{"formula": "zinc monosulfide", "sg": "P3m1", "case": "(0001) biaxial strain, ε = +2.4%", "xc": "r²SCAN", "static permittivity": 8.9, "experiment": "unstrained ZnS (phase not stated): static permittivity = 8.3 (300 K)"}
{"formula": "B5AlN4As2", "sg": "P3m1", "xc": "GGA-PBEsol", "density of states within about 0.4 eV of the Fermi level [states/eV per atom]": 0.110}
{"formula": "InGeCrF6", "sg": "P3", "case": "uniaxial strain ε = +0.75% along [11-20]", "xc": "rVV10", "lattice constant a [Å]": 5.699, "density [g/cm³]": 3.984, "mean distance to the nearest neighbour [Å]": 2.011, "mean transverse strain [%]": -0.366}
{"formula": "BaPtCuZn", "sg": "R3m", "xc": "HSE", "density of states within about 0.2 eV of the Fermi level [states/eV per atom]": 0.356}
{"formula": "h-BN", "sg": "P63/mmc", "case": "+1.5% uniaxial strain along [1-100], other dimensions held", "xc": "r2SCAN+rVV10", "lowest optical phonon at the zone centre (negative if imaginary) [cm⁻¹]": 53.31}
{"formula": "Nb4Mo3Ru", "sg": "Pmmm", "xc": "optB86b-vdW", "density of states within about 0.2 eV of the Fermi level [states/eV per atom]": 0.599}
{"formula": "VPd2", "sg": "Immm", "case": "uniaxial strain ε = -2.4% along [001]", "xc": "LDA", "density of states within about 0.2 eV of the Fermi level [states/eV per atom]": 0.844, "mean Fermi velocity [10⁵ m/s]": 3.999}
{"formula": "CsRb2KH4", "sg": "Cmmm", "xc": "OFR2", "hole mass (harmonic mean over directions) [m_e]": 0.927, "energy of mixing from Rb3KH4 and Cs3KH4 in the Cmmm structure [meV/atom]": 0.258}
{"formula": "cobalt(II) metavanadate", "sg": "C2/m", "xc": "GGA-PBEsol", "remark": "without LO-TO splitting", "top optical phonon [cm-1]": 922}
{"formula": "La2Rh6BC", "sg": "Fm-3m", "xc": "HISS", "volume [Å³/atom]": 15.0}
{"formula": "calcium difluoride", "sg": "Fm-3m", "xc": "HSE", "computed band gap [eV]": 9.45, "experiment": "band gap = 12.5 eV"}
{"formula": "LiPr2O3H", "sg": "Immm", "xc": "r²SCAN", "net moment [μB/atom]": 0.57}
{"formula": "wolfram", "sg": "Im-3m", "case": "uniaxial strain ε = -0.5% along [111]", "xc": "r2SCAN+rVV10", "computed band gap [eV]": 0.00, "experiment": "unstrained W (Im-3m): band gap = 0 eV (a metal, no gap)"}
{"formula": "Ag2CdGeS4", "sg": "I-4", "xc": "GGA-PBEsol", "computed smallest direct gap [eV]": 0.684, "experiment": "Ag2CdGeS4 (Pna21): optical gap = 2.32 eV (at an unstated temperature, by diffuse reflectance spectroscopy)"}
{"formula": "BiTaSe4", "sg": "I4_1/a", "xc": "r²SCAN", "computed smallest direct gap [eV]": 0.777}
{"formula": "Hf2VSSe5", "sg": "P3m1", "xc": "PBEsol+SOC", "net moment [μB/atom]": 0.12}
{"formula": "Cs2Ba2AsSb", "sg": "P4mm", "xc": "HSE", "computed band gap [eV]": 1.46}
{"formula": "antiperovskite Ti3InN", "case": "(001) biaxial strain, ε = +1%", "xc": "r²SCAN", "density [g/cm³]": 6.184, "mean distance to the nearest neighbour [Å]": 2.254, "shortest distance from N to its first shell of neighbours [Å]": 2.051, "longest distance from N to its first shell of neighbours [Å]": 2.111, "strain normal to the (001) plane [%]": -1.881, "experiment": "unstrained Ti3InN (cubic, Pm-3m): density = 6.15 g/cm³ (X-ray density)"}
{"formula": "Mg6SeS5", "sg": "P-62m", "xc": "GGA-PBEsol", "mean electron mass [m_e]": 0.41}
{"formula": "Cd2Be4SOTe4", "sg": "C2", "xc": "r²SCAN", "density [g/cm³]": 5.119, "mean distance to the nearest neighbour [Å]": 2.222, "lattice constant a [Å]": 5.646, "lattice constant b [Å]": 16.73, "lattice constant c [Å]": 5.625, "β of the conventional cell [°]": 90.07}
{"formula": "CaZrCo2", "sg": "P4/mmm", "xc": "vdW-DF-cx", "net moment [μB/atom]": 0.12}
{"formula": "BaPdBiO6", "sg": "P312", "xc": "rMS-RPBEl", "volume [Å³/atom]": 16.9}
{"formula": "VIr2Rh", "sg": "P4/mmm", "xc": "optB88-vdW", "volume [Å³/atom]": 14.0}
{"formula": "Cd4Zn2Se2Te3S", "sg": "P1", "case": "-1% biaxial strain in the (100) plane", "xc": "TM", "computed smallest direct gap [eV]": 0.927}
{"formula": "Cs2K2SSe", "sg": "R3m", "xc": "GGA-PBEsol", "mean electronic relative permittivity": 3.478, "long-wavelength refractive index (mean over directions)": 1.865, "birefringence (extraordinary less ordinary index)": 0.000}
{"formula": "Hf2SnSe5Te", "sg": "Cm", "xc": "r2SCAN+D3(BJ)", "volume [Å³/atom]": 27.1}
{"formula": "lithium bisulfide", "sg": "Ama2", "xc": "LDA", "energy of formation [eV/atom]": -0.89, "experiment": "LiHS (phase not stated): formation enthalpy = -0.8789 eV/atom"}
{"formula": "Pb5Se3Te2", "sg": "Immm", "case": "under 4 GPa pressure", "xc": "GFN1-xTB (tight binding)", "lowest optical phonon at the zone centre (negative if imaginary) [cm⁻¹]": -49.83}
{"formula": "Co9Al2Ga", "sg": "Immm", "xc": "GGA-PBEsol", "bulk modulus [GPa]": 206}
{"formula": "MgPb2S2Se", "sg": "Immm", "xc": "GGA-PBEsol", "volume [Å³/atom]": 23.8}
{"formula": "Hg2Zn3S4Se", "sg": "R3m", "xc": "PET-OMAD-S (machine-learned potential)", "volume [Å³/atom]": 22.2}
{"formula": "Ga2Al2P3Sb", "sg": "C2", "xc": "LDA", "volume [Å³/atom]": 21.7}